Calculated properties

Heusler ScAg2In; PBE; D_calc: 7.93 g/cm³; formation energy with respect to competing phases: -47 meV/atom; E_coh: 3.19 eV atom⁻¹; Fermi-level density of states: 0.42 per eV per atom
(10-12) Cu1 Nd1 Si1 surface [P63/mmc]; r2SCAN; E_vac − E_F: 3.54 eV
C-doped GaP (10^17.7 cm⁻³) grown at 1000 °C with an anion share of 0; VASP (PBEsol with hybrid band edges); log₁₀ of the hole density in cm⁻³: 17.64; log10 of the compensating charge density in cm⁻³: 13.77; log₁₀ of the solute saturation concentration in cm⁻³: 16.47; supersaturation (μ − μ_sat): 0.538 eV
C4 Hg3 Nb2 Ta6 [P-3m1]; r2SCAN; atomic volume: 15.5 A^3/atom
Si(001) slab with an additional 1 B and 4 Cl (model 346267); r2SCAN; energy relative to the initial configuration: -0.35 eV
H|Si5|Br at +0.5% strain with 20×10¹² electrons per cm²; r2SCAN; Stark shift of E_g: -139 meV; capacitive equivalent thickness: 1.74 nm
K1 Lu1 S2 [R-3m]; r2SCAN; computed band-gap energy: 2.72 eV [experiment: optical gap = 4.03 eV (at room temperature, by photoluminescence excitation, on Eu-doped single-crystalline platelets)]
Al1 La3 [Pm-3m]; PBE; E_f: -0.18 eV atom⁻¹